Simulation summary

Compound, Symmetry, Case, expt., Method, Remark, Result
LiVCoAl, F-43m, -1.2% biaxial strain in the (001) plane, -, HSE06, -, cell volume per atom 11.3 Å³ per atom
MgCeSn, I4/mmm, +2% (100) biaxial strain, -, PBEsol, -, net magnetization 0.31 μ_B/atom
Mg₂Sc₆N, Fm3̄m, -, -, r2SCAN+rVV10, "doubtful: the average over energy may be far from the value at the Fermi level itself, and can even change the other way", DOS within ~0.2 eV of EF 0.794 states/eV per atom
PtTe5, P2/m, -, -, rMS-RPBEl, -, cell volume per atom 29.5 Å³ per atom
FrRbK2OCl2, I4mm, -, -, PBEsol, without LO-TO splitting, highest phonon wavenumber at q = 0 (without LO–TO splitting) 272 1/cm
LaAlPb, I4₁md, fixed LaAlGe cell, -, PBEsol, -, mean NN distance 2.728 Å; average nearest-neighbor distance at the 3-coordinate Pb site 2.472 Å
KCaP, P4/nmm, -, -, r2SCAN, -, ΔEf -0.76 eV atom⁻¹
hexagonal gallium phosphide, -, uniaxial strain ∥ [112̄0]: -0.8%, "GaP (P63mc): band gap 2.19 eV (nanostructure, film, 10 K, photoluminescence excitation)", DD-RSH-CAM, -, computed minimum vertical band gap 2.230 eV
ScNaSSe, R3m, -, -, HSE06, -, computed energy gap 2.60 eV
rock-salt BaTe, Fm-3m, at 0.5 GPa, "BaTe (Fm-3m) at ambient pressure: density 5.13 g/cm³ (298 K); BaTe (rock-salt, Fm-3m) at ambient pressure: a = 6.99 Å (298 K)", PBEsol, -, cell length a 6.919 Å; mass per unit volume 5.313 g/cc; mean NN distance 3.459 Å; d_min(Ba–first shell) 3.459 Å; longest Ba–neighbour distance in the first coordination sphere 3.459 Å; ΔV/V -1.494 %
Au₂CdSnS₃Se, Cm, -, -, vdW-DF3-opt1, -, ΔEf -0.26 eV atom⁻¹
Cs₂KOBr, P4/mmm, -, -, SevenNet-l3i5 (machine-learned potential), -, bulk modulus 16 GPa
Zn₃Se₂Te, Imm2, +1.5% (001) biaxial strain, -, r2SCAN, -, computed minimum vertical band gap 1.580 eV
NiAgIn4, P4/mmm, -, -, LDA, -, DOS within ~0.2 eV of EF 0.365 states/eV per atom
Sr₂Ag₂NiO₂Se₂, I4/mmm, -, -, r2SCAN, -, computed energy gap 0.00 eV
He, Pm-3n, -, -, HSE06+D3, -, computed minimum vertical band gap 17.78 eV
Ca₃ZnO₄, Cmmm, -, -, r2SCAN+D3(BJ)-ATM, -, effective mass of electrons 0.37 m₀
GaAl₂BP₄, R3m, "biaxially strained by +2.4% in the (0001) plane, cell otherwise fixed", -, PBEsol, doubtful, mean electronic dielectric constant ε∞ 9.940; long-wavelength index of refraction (isotropic average) 3.153
ordered Na₀.₅Li₀.₅BeSb, P3̄m1, -, -, PBEsol, -, mass per unit volume 4.161 g/cc; mean NN distance 2.629 Å; cell length a 4.130 Å; length of lattice vector c 7.875 Å; average nearest-neighbor distance at the 3-coordinate Sb site 2.479 Å
CrMn₂Ga, Fm3̄m, "biaxially strained by +2.4% in the (001) plane, cell otherwise fixed", -, r2SCAN, "doubtful: the run may have ended in a false, metastable or unconverged electronic or spin state; without LO-TO splitting", highest phonon wavenumber at q = 0 (without LO–TO splitting) 251 1/cm
Ti3SnN2, P63/mmc, -, -, PBEsol, -, "elastic modulus C33 313.2 GPa; elastic modulus C44 110.7 GPa; Poisson's ratio (Voigt–Reuss–Hill average) 0.267; speed of sound (longitudinal, polycrystalline) 6.892 km s⁻¹; polycrystalline transverse sound velocity 3.885 km s⁻¹; Debye temperature from elastic constants 556.5 K"
HgSc2Se2Te2, C2, -1.5% biaxial strain in the (001) plane, -, LDA, -, cell volume per atom 30.2 Å³ per atom
Co3PtN, Pm-3m, "+2% biaxial strain in the (001) plane, other dimensions held", -, r2SCAN+rVV10, -, DOS within ~0.2 eV of EF 0.756 states/eV per atom; spin polarisation in the vicinity of the Fermi level -78.82 %; largest single-site spin moment (m_max) 1.833 μB
AgCuHgGeSe₄, I4̄, -1% (100) biaxial strain, -, r2SCAN+SOC, -, computed energy gap 0.00 eV
MnPd₂, C2/m, -, "MnPd2 (orthorhombic, Pnma): ordered moment 4 μB (powder, for Mn, sample with 32 at% Mn, neutron diffraction)", WC, not the ground state, DOS within ~0.2 eV of EF 0.474 states/eV per atom; spin polarisation in the vicinity of the Fermi level -3.87 %; largest single-site spin moment (m_max) 4.067 μB
Au₄Cd₂Sn₃BiSb₂, I4̄2m, -, -, MACE-MPA-0 (machine-learned potential), -, min. optical phonon freq. at Γ (imag. as negative) 32.26 1/cm
ordered Hg₀.₅Zn₀.₅Se₀.₃₇₅S₀.₆₂₅, P1, -, -, PBEsol, -, cell volume per atom 23.2 Å³ per atom
MoSe₂ (molybdenum diselenide), Pnnm, -, -, HSE06, -, DOS within ~0.2 eV of EF 0.299 states/eV per atom
alpha′-gallium(III) sulfide, Cc, uniaxial strain ∥ [010]: -1%, "unstrained Ga2S3 (Cc): volume 21.34 Å³/atom (294 K, diffraction)", HSE06, -, cell volume per atom 22.2 Å³ per atom
GeSbTe3, R3m, -0.8% uniaxial strain along [1-100], -, rVV10, -, cell volume per atom 31.8 Å³ per atom
HP-clinoenstatite magnesium metasilicate, -, -2.25% (001) biaxial strain, "unstrained MgSiO3 (R-3): highest zone-centre phonon 802 cm⁻¹ (powder, 293 K, Raman spectroscopy)", r2SCAN, without LO-TO splitting, highest phonon wavenumber at q = 0 (without LO–TO splitting) 1094 1/cm
TiV4W, F-43m, "+2% biaxial strain in the (001) plane, other dimensions held", -, HSEsol, "doubtful: the cells may differ in a second way, such as a distortion that only some of them made, so their differences needn't come from the stated change", DOS within ~0.2 eV of EF 0.747 states/eV per atom; strain energy 8.503 meV atom⁻¹; mean biaxial stress (tension positive) 7.140 GPa